How well do first-principles methods describe C10H8Cl2N2OPb (C2)?

Volume: calculated: r2SCAN+rVV10 12.22 Å³/atom | expt.: 12.71 Å³/atom (293 K, diffraction)